Computed values

crystal, symmetry, system, theory, remark, result, lab value
orthorhombic Ag8GeS6, -, -, r2SCAN+rVV10, -, cohesive energy 3.41 eV per atom, -
C2 Ni1 Y1, Amm2, -, DFT (LDA), -, lattice constant a 3.528 Å; lattice constant b 4.446 Å; lattice constant c 5.874 Å, "a = 3.573, b = 4.508, c = 6.035 Å (orthorhombic CeNiC2-type, Amm2 setting, powder XRD, on the paper's own axes)"
CrB-type ZrPt, -, -, vdW-DF3-opt2, -, volume 19.0 Å³/atom, ZrPt (Pm-3m): volume = 18.13 Å³/atom (diffraction)
cadmium silicon phosphide chalcopyrite, -, -, PBE+D3, the highest polar mode's, TO phonon at Γ 484 cm⁻¹, -
α-terbium, -, -, r2SCAN+rVV10, -, elastic constant C33 85.8 GPa; elastic constant C44 25.7 GPa; elastic constant C66 27.4 GPa, "C33 = 74.39 GPa (α, close-packed hexagonal, single crystal, 300 K), C44 = 21.8 GPa (single crystal)"
rhombohedral B4C, R-3m, -, optB88-vdW, -, lattice constant a 5.645 Å; lattice constant c 12.106 Å, "a = 5.598, c = 12.12 Å (boron carbide type)"
α-alumina, -, -, DFT (LDA), -, longitudinal speed of sound 10.8 km/s; transverse speed of sound 6.33 km/s; Debye temperature 1029 K, "longitudinal speed of sound = 11.15 km/s (corundum), transverse speed of sound = 6.37 km/s (at room temperature, by ultrasonic interferometry, on a polycrystal), Debye temperature = 1000 K (sapphire, approximate value)"
rhombohedral cesium germanium chloride, R3m, -, PBE+D3, -, volume 31.2 Å³/atom, -
cubic Laves phase yttrium dialuminide, -, -, BLYP, -, formation energy -0.54 eV/atom, formation enthalpy = -151 kJ/mol (298 K)
gamma-copper(I) iodide, F-43m, -, DFT-PBEsol, -, formation energy -0.11 eV/atom, formation enthalpy = -67.8 kJ/mol (298.15 K)
silicon tetraiodide, Pa-3, -, r2SCAN+D3, -, volume 42.7 Å³/atom, volume = 42.98 Å³/atom (diffraction)
S3 Sn1 Tl2, C2/m, -, PBE0, -, formation energy -0.46 eV/atom, -
Cu2 Rb1 S4 V1, Ama2, on the r2SCAN structure, mBJ, -, theoretical least direct gap 1.43 eV, band gap = 1.45 eV (optical measurement)
portlandite (calcium hydroxide), -, -, "PBEsol, harmonic, on the crystal relaxed again in that", -, highest phonon at Γ with LO-TO splitting 3676 cm⁻¹, -
monazite cerium phosphate, -, -, rVV10, -, lattice constant a 6.545 Å; lattice constant b 7.087 Å; lattice constant c 8.290 Å; cell angle β 126.47 degrees, "b = 7.016 Å (diffraction, on the paper's own axes)"
AlB2-type MgB2, P6/mmm, -, SCAN, without LO-TO splitting, highest zone-center phonon 702 cm-1, -
Ge3 Zr5, P63/mcm, -, vdW-DF2, -, formation energy -0.58 eV/atom, -
B12 Ga3 I1 K3 S12 Sm1, P6322, -, PBE0, 4f levels left out, theoretical least direct gap 4.15 eV, optical gap = 2.35 eV (diffuse reflectance)
O20 P5 Rb3 Ti3, Pca21, on the r2SCAN structure, HSE06 with spin-orbit coupling, -, theoretical least direct gap 4.39 eV, "band gap = 3.54 eV (orthorhombic, UV-Vis diffuse reflectance)"
Cr2AlC MAX phase, P63/mmc, -, SCAN, -, spin moment of Cr 1.29 μB; spin moment of C 0.10 μB, -
spinel CdFe2O4, Fd-3m, -, revPBE, -, lattice constant a 8.852 Å, a = 8.748 Å (spinel)
skutterudite rhodium triarsenide, -, -, HSE06+D3, -, volume 18.2 Å³/atom, volume = 18.86 Å³/atom (diffraction)
hydrogen trititanate, C2/m, -, DFT-r2SCAN, -, lattice constant a 16.026 Å; lattice constant b 3.734 Å; lattice constant c 9.435 Å; cell angle β 98.80 degrees, -
dichromium nitride, P-31m, -, BEEF-vdW, -, lattice constant a 4.804 Å; lattice constant c 4.515 Å, "a = 4.759, c = 4.438 Å (hexagonal close-packed, N superlattice, Cr-rich end of homogeneity range)"